DFT results

HLE17 gives a neutral Hg$_{\mathrm{As}}$ center in HgK$_{2}$Cs$_{2}$As$_{2}$ (R$\bar{3}$m) (28-atom cell) a net magnetic moment of the simulation cell (spin only) of 1.001 μ_B and a highest spin moment of any atom of 0.072 μ_B.
MACE-MPA-0 (machine-learned potential) gives a (110) slab of AlNiP (F$\bar{4}$3m) (3.8 Å film) a surface formation energy of 1.1 J/m^2.
r2SCAN+SOC predicts that a Ge$_{\mathrm{Ga}}$ center (8-fold site) in Sn$_{2}$Ga$_{3}$Au$_{8}$ (C2/m) (1 in 6) has an average DOS within approximately ±0.4 eV of the Fermi level of 0.300 states/eV per atom.
hybrid DFT (HSE06) gives a neutral Ga vacancy (site 4 of 5) in InGa5P2As4 (Cm) (36-atom cell) a theoretical maximum gap around the Fermi energy of 1.172 eV and a theoretical ε(lowest unoccupied) − ε(highest occupied) of 0.000 eV.
DFT (r2SCAN) gives a (100) slab of AlCuPd$_{2}$ (I4/mmm) (12.0 Å film) an avg. NN distance r$_{NN}$ of 2.588 Å, a vertical distance between the film's topmost and bottommost nuclei of 10.08 Å and a minimum interatomic distance of 2.561 Å.
hybrid DFT (HSE06) gives a neutral S$_{\mathrm{i}}$ center in Ge$_{6}$SSe$_{3}$Te$_{2}$ (P1) (36-atom cell) a theoretical maximum gap around the Fermi energy of 0.530 eV and a theoretical ε(lowest unoccupied) − ε(highest occupied) of 0.530 eV.
HSE12 gives IrLa$_{2}$ (P$\bar{3}$m1) an average DOS within approximately ±0.4 eV of the Fermi level of 0.577 states/eV per atom.
HISS predicts that the (11-20) surface of MgCo4Ga3 (R-3m) (8.1 Å film) has an average DOS within approximately ±0.2 eV of the Fermi level of 0.346 states/eV per atom.
MS-B86bl predicts that Bi substituting for Al in B2 RuAl (1 in 16) has an average DOS within approximately ±0.4 eV of the Fermi level of 0.712 states/eV per atom.
LAK gives NiMoTi$_{2}$ (P4/mmm) an average DOS within approximately ±0.4 eV of the Fermi level of 0.850 states/eV per atom.
DFT-PBEsol predicts that Fe6Co2PdPtNi2 (Cm) has a total magnetic moment per atom of 1.7 Bohr magnetons per atom.
rVV10 gives HfSe5 (Cmcm) a bulk modulus K of 30 GPa.
DFT (r2SCAN) predicts that a neutral Vac$_{\mathrm{Rh}}$ center (site 2 of 3) in CuRh$_{3}$ (C2/m) (32-atom cell) has an average nearest-neighbor outward relaxation at the defect site of -0.032 Å and a displacement d$_{max}$ of the most displaced host atom of 0.050 Å.
PET-MAD-S 1.6 (machine-learned potential) gives a neutral Vac$_{\mathrm{Pt}}$ center (site 2 of 3) in Al$_{3}$GaPt$_{4}$Sr$_{2}$ (P$\bar{4}$m2) (30-atom cell, from the pure elements) a ΔE$_{f}$ of 1.9 eV.
WC gives In$_{8}$La$_{2}$SrBa$_{5}$ (I4/mmm) a theoretical E$_{gap}$ of 0.0 eV.
hybrid DFT (HSE06) predicts that Au substituting for Sn in 1T-SnSe2 (P-3m1) (1 in 9) (remark: doubtful: the cells may differ in a second way, such as a distortion that only some of them made, so their differences needn't come from the stated change) has a theoretical maximum gap around the Fermi energy of 1.100 eV and a theoretical ε(lowest unoccupied) − ε(highest occupied) of 0.000 eV. In the lab, undoped SnSe2 (1T layered hexagonal (trigonal), P-3m1) shows a band gap of 1.0 eV (optical absorption).
hybrid DFT (HSE06) predicts that a (100) slab of Al$_{6}$NiCo$_{5}$ (P2/m) (18.0 Å film) has a theoretical E$_{gap}$ of 0.0 eV.
r2SCAN0 predicts that Ga$_{2}$InBP$_{4}$ (Amm2) has a theoretical E$_{gap}$ of 1.9 eV.
WC predicts that a (110) slab of Na$_{5}$H$_{4}$F (C2/m) (9.5 Å film) (remark: doubtful: it includes the strain energy of another functional's geometry) has a surface formation energy of 0.6 J/m^2.
DFT (r2SCAN) gives a neutral Al$_{\mathrm{Sb}}$ center (site 1 of 6) in AlGaSb$_{2}$ (Pmm2) (24-atom cell) a theoretical maximum gap around the Fermi energy of 0.601 eV and a theoretical ε(lowest unoccupied) − ε(highest occupied) of 0.000 eV.
DFT-PBEsol gives Hg$_{2}$CdSe$_{3}$ (Cc) a bulk modulus K of 52 GPa.
DFT (r2SCAN) gives a Zn$_{\mathrm{Pd}}$ center (site 2 of 3) in Sn$_{3}$InPd$_{4}$Ba$_{2}$ (C222) (1 in 12) a substitutional energy of 0.7 eV.
PET-OMat-S (machine-learned potential) predicts that a neutral V vacancy (site 3 of 4) in V15Rh (Pm-3m) (32-atom cell, V-rich) has a ΔE$_{f}$ of 2.9 eV.
r2SCAN+rVV10 gives a Co$_{\mathrm{Hg}}$ center in montroydite (mercury(II) oxide) (1 in 16) a net magnetic moment of the simulation cell (spin only) of 3 μ_B and a highest spin moment of any atom of 2.474 μ_B.
SevenNet-0 (machine-learned potential) predicts that Li$_{2}$SiS$_{3}$ (Cc) has an E$_{form}$ of -1.1 eV/atom.
WC gives a (10$\bar{1}$1) slab of SnPd$_{4}$Y$_{2}$ (R$\bar{3}$m) (11.6 Å film) an average DOS within approximately ±0.2 eV of the Fermi level of 0.538 states/eV per atom.
DFT-PBEsol predicts that In$_{8}$Te$_{3}$Se$_{2}$S$_{3}$ (Cm) has an average DOS within approximately ±0.4 eV of the Fermi level of 0.436 states/eV per atom.
rVV10 gives a substitutional vanadium impurity at the zirconium site in TiZrTe$_{4}$ (P2/m) (1 in 4) an average DOS within approximately ±0.4 eV of the Fermi level of 0.503 states/eV per atom, a spin polarisation in the vicinity of the Fermi level of 22.02 %, a net magnetic moment of the simulation cell (spin only) of 2.024 μ_B and a highest spin moment of any atom of 1.717 μ_B.
PBEsol+U+SOC gives Cd$_{2}$Dy (P6/mmm) an average DOS within approximately ±0.2 eV of the Fermi level of 0.689 states/eV per atom, a highest spin moment of any atom of 5.011 μ_B and a maximum absolute m$_{orb}$ over all atomic sites of 2.791 μ_B.
hybrid DFT (HSE06) predicts that a (11$\bar{2}$0) slab of ilmenite-type zinc metastannate (R$\bar{3}$) (8.0 Å film) has an avg. NN distance r$_{NN}$ of 1.992 Å, a vertical distance between the film's topmost and bottommost nuclei of 7.168 Å and a minimum interatomic distance of 1.948 Å.
hybrid DFT (HSE06) predicts that a Sb$_{\mathrm{S}}$ center in 1T-platinum(IV) sulfide (8.33% Sb) has a theoretical ε(lowest unoccupied) − ε(highest occupied) of 0.000 eV.
DFT-PBEsol gives SnAlLa$_{14}$ (P4/mmm) an average DOS within approximately ±0.4 eV of the Fermi level of 1.295 states/eV per atom.